* CsAu2Zn (R-3m): r2SCAN+rVV10 calculated band gap 0.00 eV
* orthorhombic BaH2S2 (Cmc21, orthorhombic): r2SCAN+rVV10 calculated band gap 3.65 eV
* vacancy-ordered double perovskite cesium hexabromopalladate(IV): HSE06+D3 calculated band gap 1.56 eV; vs expt.: band gap = 1.6 eV
* Ca2In5Si (P4/mmm): DFT-r2SCAN calculated band gap 0.00 eV
* monoclinic Bi2Pb2O5 (C2/m, monoclinic): DFT-HSE06 calculated band gap 2.61 eV
* orthorhombic InZn2NaTe4 (Pmn21, orthorhombic), start: r²SCAN: GW (G₀W₀@r2SCAN) calculated band gap 2.26 eV
* orthorhombic InS (indium monosulfide) (Pbca, orthorhombic): an optimally tuned hybrid with spin-orbit coupling calculated band gap 2.46 eV; vs expt.: InS (orthorhombic, Pnnm): band gap = 1.9 eV
* cubic HfCdF6 (Fm-3m, cubic): DFT-r2SCAN calculated band gap 6.68 eV
* tetragonal PdTe (palladium monotelluride) (P4/nmm, tetragonal): DFT-r2SCAN calculated band gap 0.00 eV; vs expt.: PdTe (P63/mmc): band gap = 0 eV (a metal, no gap)
* triclinic ZnCoPO5H (P-1, triclinic): r2SCAN+U calculated band gap 3.58 eV
* orthorhombic ZnPdLu (Pnma, orthorhombic): r2SCAN+rVV10 calculated band gap 0.00 eV
* orthorhombic InAgK2P2 (Ibam, orthorhombic): DFT-HSE06 calculated band gap 2.03 eV
* Pd3PbH (Pm-3m): DFT-r2SCAN calculated band gap 0.00 eV
* cubic BiTl2NaCl6 (Fm-3m, cubic): r2SCAN+rVV10 calculated band gap 3.79 eV
* hexagonal BiCaNa (P63/mmc, hexagonal): DFT-HSE06 calculated band gap 0.00 eV
* Pb3Te2I2 (R-3m): DFT-HSE06 calculated band gap 1.66 eV
* cubic OsV14Sb (Pm-3m, cubic): DFT-r2SCAN calculated band gap 0.00 eV
* monoclinic Al2GaAsS3 (Cm, monoclinic): r2SCAN+rVV10 calculated band gap 1.59 eV
* rhombohedral Sr3As2O3Te3 (R3m, rhombohedral): DFT-HSE06 calculated band gap 1.23 eV
* tetragonal Al2BP3O12 (I-4, tetragonal): DFT-HSE06 calculated band gap 8.03 eV
* triclinic Re2BiCsO9 (P-1, triclinic): DFT-r2SCAN calculated band gap 3.23 eV
* rhombohedral Cu3Ag5S4 (R-3m, rhombohedral): DFT-HSE06 calculated band gap 1.30 eV
* orthorhombic SrO2C2N2 (Fdd2, orthorhombic): DFT-HSE06 calculated band gap 6.64 eV
* cubic Li2ZnCl4 (lithium tetrachlorozincate) (Fd-3m, cubic): DFT-HSE06 calculated band gap 5.87 eV
* KPt3(CN)7 (C2): an optimally tuned hybrid with spin-orbit coupling calculated band gap 5.35 eV
* trigonal AlGaSe2 (P-3m1, trigonal): DFT-HSE06 calculated band gap 1.87 eV
* orthorhombic Sr2Si (Pnma): DFT-HSE06 calculated band gap 0.81 eV
* CaYAl4 (F-43m): DFT-r2SCAN calculated band gap 0.00 eV
* RbSbTe2 (R-3m), start: r²SCAN: GW (G₀W₀@r2SCAN) calculated band gap 1.31 eV
* TiPN3 (C2/c): DFT-HSE06 calculated band gap 2.44 eV
* PbYCuSe2S (Cmcm): DD-r2SCANH with spin-orbit coupling calculated band gap 1.95 eV
* wurtzite ZnO (P63mc): DD-r2SCANH with spin-orbit coupling calculated band gap 3.35 eV; vs expt.: band gap = 3.4 eV